Simulation summary

- orthorhombic TlGaTi2S6 [Pmm2], uniaxially strained by -0.5% along [100]: DFT (PBEsol) cell volume per atom 22.7 Å^3/atom
- rhombohedral Ti2CN [R-3m], P = 10 GPa: r2SCAN+rVV10 theoretical bandgap energy 0.00 eV
- trigonal Hf3Si3N8 [P31c]: DFT (PBEsol) effective mass of electrons 1.61 m0
- ZB GaAs: MACE-MPA-0 (machine-learned potential) cell volume per atom 23.6 Å^3/atom [measured: volume = 22.59 Å³/atom (diffraction)]
- WMo3S8 [Cm], +2% uniaxial strain along [010]: GFN1-xTB (tight binding) (remark: doubtful: it relaxed to a cell whose proportions differ from the given one's by over 8%) theoretical smallest direct gap 1.423 eV
- Pt7Si4 [P-6m2]: MACE-MPA-0 (machine-learned potential) lowest optical-branch frequency at the BZ center (negative for an imaginary mode) -123.0 cm-1
- orthorhombic W2MoO9 [Cmmm], uniaxially strained by -2% along [100]: DFT (PBE) (remark: doubtful: the gap is so narrow that the bands may be inverted) hole effective mass mh* harmonically averaged over directions 1.898 m0
- tetragonal CuZn4O5 [I-4m2]: r2SCAN meta-GGA formation energy per atom -1.41 eV atom⁻¹
- In3GaTe2Se2, ultrathin sheet, uniaxial ΔL/L0 = +1% along the in-plane direction orthogonal to a shortest lattice vector: HSE06 hybrid DFT theoretical smallest direct gap 2.062 eV
- RuNi6Al [P4/mmm]: MACE-MPA-0 (machine-learned potential) formation energy per atom -0.15 eV atom⁻¹
- cubic Li3In [Fm-3m], uniaxially strained by +1.5% along [110]: SevenNet-0 (machine-learned potential) cell volume per atom 18.4 Å^3/atom
- NbReS4, ultrathin sheet, biaxial in-plane strain ε = +2.4%: r2SCAN meta-GGA electron affinity (EA) 4.97 eV
- rhombohedral Bi2FeAlO6 [R3]: TPSS (remark: not the ground state) largest on-site spin moment 3.993 Bohr magnetons
- 1T-Li2MnO2: DFT (PBEsol) cell volume per atom 9.1 Å^3/atom [measured: volume = 9.38 Å³/atom (diffraction)]
- TiSnS2Se2, ultrathin sheet: DFT (PBE) workfunction 5.77 eV
- quartz (SiO2) [P3_221], (0001) in-plane biaxial strain of -0.8%: DFT (PBE) strain perpendicular to the (0001) plane 0.157 %
- zinc-blende AlSb, uniaxially strained by -1.6% along [110]: PET-MAD-S 1.6 (machine-learned potential) ΔE vs. the undeformed cell 1.675 meV atom⁻¹, longitudinal stress in uniaxial tension (+) or compression (−) -1.146 GPa
- delta′-Ti2N [I41/amd], at 5 GPa: GFN1-xTB (tight binding) cell volume per atom 11.9 Å^3/atom [measured: Ti2N (I41/amd) at ambient pressure: volume = 12.58 Å³/atom (diffraction)]
- orthorhombic ZrTiO4 [Pmn2_1], (001) in-plane biaxial strain of +2%, no out-of-plane cell relaxation: DFT (PBE) ΔE vs. the undeformed cell 11.85 meV atom⁻¹, average in-plane stress (tensile positive) 4.683 GPa
- SnZn3O4 [P3m1]: LAK (remark: doubtful: the gap is so narrow that the bands may be crossed or inverted) theoretical smallest direct gap 0.598 eV
- B2 TiNi [Pm-3m]: r2SCAN meta-GGA electronic DOS in a window of about ±0.2 eV centered on the Fermi energy 1.262 states/eV per atom, Fermi-surface average of vF 3.613 10⁵ m/s
- monoclinic Pt2S2SeTe [C2/m], +1% [010] uniaxial strain, lateral dimensions fixed: r2SCAN+D3(BJ) mean nearest-neighbour distance 2.452 Å, distance from tellurium to the closest atom in its first coordination shell 2.628 Å, longest Te bond length in the first coordination shell 2.682 Å
- orthorhombic Ni2CuSn [Amm2], +2.25% shear, axes [010] and [001]: r2SCAN meta-GGA electronic DOS in a window of about ±0.2 eV centered on the Fermi energy 0.575 states/eV per atom, ΔE vs. the undeformed cell 1.073 meV atom⁻¹, shear component of the stress tensor 1.226 GPa
- trigonal In2AlAs2Sb [P3m1], P = 3 GPa: DFT (PBEsol) cell volume per atom 27.1 Å^3/atom
- InBr, ultrathin sheet: SevenNet-0 (machine-learned potential) formation energy per atom -0.76 eV atom⁻¹
- Al2PAs [P3m1], +1% uniaxial strain along [11-20]: DFT-LDA low-frequency dielectric constant 11.0
- monoclinic SnPtS4 [P2/m]: r2SCAN meta-GGA hole effective mass mh* harmonically averaged over directions 0.510 m0
- tetragonal Pb2RuSnO6 [P4/mmm]: SevenNet-l3i5 (machine-learned potential) (remark: without LO-TO splitting) highest Γ-point phonon frequency 711 cm-1
- trigonal SnPt2Se6 [P-3m1]: rev-vdW-DF2 electronic DOS in a window of about ±0.2 eV centered on the Fermi energy 0.164 states/eV per atom
- ReFe3N [Pm-3m]: MACE-MPA-0 (machine-learned potential) (remark: without LO-TO splitting) highest Γ-point phonon frequency 443 cm-1
- La2FeAlO6 [Fm-3m]: DFT-LDA lattice parameter a 7.478 Å, ρ_calc 7.253 g cm⁻³, mean nearest-neighbour distance 2.019 Å
- hexagonal La2O3 [P-3m1], (0001) in-plane biaxial strain of +1.5%: r2SCANh+D4 theoretical smallest direct gap 5.197 eV [measured: La2O3 (C-form, Ia-3): optical gap = 5.6 eV (film, onset of strong absorption, UV absorption edge)]